[MACE-MPA-0+D3(BJ) (machine-learned potential)] Bi4ClO4P (space group C2/m, no. 12): lowest optical phonon frequency at Γ (imaginary shown as negative) = -34.17 cm-1
[MACE-MPA-0+D3(BJ) (machine-learned potential)] Ti2Pt2GeSi (space group R3m): lowest optical phonon frequency at Γ (imaginary shown as negative) = 83.08 cm-1
[PBE] Si5Sn (space group P3m1, no. 156): a = 4.005 Å, cell parameter along the c axis = 9.834 Å
[LDA] HfS3Se5V2Zr, nanosheet (remark: doubtful): work function Φ = 5.62 eV
[PET-OMat-S (machine-learned potential)] BCo2 (space group I4/mcm, no. 140), (101) slab, thickness t = 7.9 Å: surface energy per unit area = 2.67 J m-2
[PBE+D3(BJ)] GaSe (space group P-6m2, no. 187), Cd-on-Ga substitution (site 1 of 2), 1 out of 16: a = 3.814 Å, cell parameter along the c axis = 15.65 Å, average nearest-neighbor distance at the 4-coordinate dopant site = 2.588 Å, relative change in volume per atom = 0.148 %
[HSE06@PBE] Nb2O5 (space group Pbam): calculated band gap E_g = 4.43 eV; vs experimental value: Nb2O5 (phase not stated): band gap 3.4 eV (approximate)
[HSE06@PBE] GaAlO3 (space group P21), N substituting for O (next to 1 Al and 2 Ga), 5.56% N (remark: doubtful): calculated largest spacing between adjacent energy levels near the Fermi level = 2.981 eV; vs experimental value: GaAlO3 (alloy, R-3c): band gap 6.45 eV (film, XPS energy-loss onset)
[revPBE] Si3Sn (space group Pmma, no. 51), (100) slab, film thickness: 7.9 Å, termination: H: γ (relative to bulk and molecular H2) = 0.009 J m-2
[rVV10] N3TaW2 (space group P-6m2, no. 187), C-on-N substitution (next to 6 W), 1 out of 12 (remark: doubtful: it includes the strain energy of another functional's geometry): energy of substitution = -0.63 eV
[PBE] theta-Al2O3 (space group C2/m), (110) surface, 8.6 Å film: avg. NN distance r_NN = 1.771 Å, distance between the top and bottom atomic planes of the slab = 7.898 Å, minimum nearest-neighbour distance = 1.730 Å
[PBE] rock-salt HfC (space group Fm-3m), P substituting for C, 1 in 16: energy of substitution = 0.51 eV
[PBE] AsB4N2P (space group R3m, no. 160): formation energy = -0.04 eV/atom
[MACE-MPA-0 (machine-learned potential)] AlGaPSb (space group P2221, no. 17): θ_D from the mean sound velocity = 321.5 K
[SevenNet-l3i5 (machine-learned potential)] GeSi2Sn (space group P3m1, no. 156): mean atomic volume = 24.7 Å³ per atom
[PBEsol] ε-H2Ti, (101) slab, thickness t = 10.1 Å: D(E) averaged from about 0.2 eV below to about 0.2 eV above E_F = 0.526 states/eV per atom
[PBE] Cl3I2Na5 (space group C2/m, no. 12), (100) slab, thickness t = 6.1 Å: ionization energy = 5.73 eV
[HSE06@PBE] stishovite (O2Si), (100) slab, thickness t = 8.5 Å: electron affinity = 3.52 eV; vs experimental value: O2Si (amorphous): electron affinity 0.9 eV (298 K)
[LDA+U] Bi2Ti4O11 (space group C2/m), P substituting for O (site 2 of 6), 9.09% P: calculated E_gap (HOMO-LUMO) = 0.000 eV
[HSE06@PBE] AlAs3In2 (space group I-4m2, no. 119), (100) slab, thickness t = 10.5 Å: ionization energy = 5.29 eV
[MS2] InGaAlAs3 (space group P3m1), (11-20) surface, 8.2 Å film: electron affinity = 4.04 eV
[BLYP] chalcopyrite BeP2Sn, (110) slab, thickness t = 9.5 Å: ionization energy = 5.02 eV
[PBE] NTiW (space group P3m1, no. 156): a = 3.006 Å, cell parameter along the c axis = 4.707 Å, mass density = 11.08 g/cm³, avg. NN distance r_NN = 2.095 Å, minimum nearest-neighbour distance = 2.077 Å
[PBEsol] Co2Fe (space group P-3m1, no. 164), (0001) slab, thickness t = 12.1 Å: avg. NN distance r_NN = 2.453 Å, distance between the top and bottom atomic planes of the slab = 10.06 Å, minimum nearest-neighbour distance = 2.443 Å